DFT results

Formula	Space group	System	Functional	Result	experimental value
InP	-	at a pressure of 3 GPa	PW91	CBM effective mass 0.06 m₀	InP (F-43m) at ambient pressure: electron mass = 0.077 m_e (at Γ)
L12 HfIr<sub>3</sub>	-	+1.2% equibiaxial strain in (001)	PET-OMAD-S (machine-learned potential)	V/N 15.3 Å3/atom	unstrained HfIr3 (Pm-3m): volume = 15.23 Å³/atom (diffraction)
rock-salt CaS	Fm-3m	at a pressure of 2 GPa	PBEsol on HSE06 bands with spin–orbit coupling	electron mobility averaged over all directions at 300 K 93.58 cm2/V·s; hole mobility at 300 K averaged over x, y and z 40.67 cm2/V·s	-
AlB2-type ScB2	P6/mmm	at 3 GPa	GGA-PBEsol	(ρλ)_ab 9.027 10⁻¹⁶ Ω m²; out-of-plane (c-axis) ρλ product 10.89 10⁻¹⁶ Ω m²	-